DFT results

compound	symmetry	case	theory	remark	result	experiment
Mo4Ag	I4/m, #87	-	HSE06	doubtful: it includes the strain energy of another functional's geometry	formation energy 0.45 eV/atom	-
ordered Zr0.5Ti1.5N2O	Amm2, #38	-	r2SCAN+D3(BJ)-ATM	-	formation energy -2.20 eV/atom	-
YLiO2	R-3m, #166	-	LDA	-	mean electron effective mass 0.51 m_e	-
Cd3SnS3Te	R3m	-	LC-ωPBE	without LO-TO splitting	highest zone-center phonon frequency 287 cm-1	-
TiNbSi4	P-1, #2	-	PBEsol	-	density of states within about 0.4 eV of the Fermi level 0.422 states/eV per atom; shear modulus (Hill average) 100.0 GPa; Young's modulus (Hill average) 246.7 GPa; highest zone-centre vibration of the computed cell 453.6 cm⁻¹; energy of mixing from NbSi2 and TiSi2 in the Cmcm structure 4.174 meV/atom; Poisson's ratio (Hill average) 0.233	-
ordered MgInBr2.5Cl0.5	I4/mmm, #139	-	r2SCAN	-	hole mass (harmonic mean over directions) 0.699 m_e; highest zone-centre vibration of the computed cell 281.8 cm⁻¹	-
RbKAuAs	Ama2, #40	-	PET-MAD-S 1.6 (machine-learned potential)	-	volume 31.3 Å³/atom	-
YTiSb	P4/nmm, #129	-	PET-MAD-S 1.6 (machine-learned potential)	-	bulk modulus 77 GPa	-
BaMg	P4/mmm, #123	-	HISS	-	volume 42.6 Å³/atom	-
cubic antiperovskite Mg3NSb	-	at 6 GPa	PBEsol+D3(BJ)	-	volume 14.8 Å³/atom	-
β-ZnMoO4	-	-	r2SCAN	-	volume 10.9 Å³/atom	ZnMoO4 (P-1): volume = 14.27 Å³/atom (diffraction)
ordered ZnS0.8Te0.2	P3m1, #156	-2% uniaxial strain along [1-100]	PET-OMAD-S (machine-learned potential)	-	energy relative to the unstrained cell 2.203 meV/atom; uniaxial stress, positive in tension -1.681 GPa	-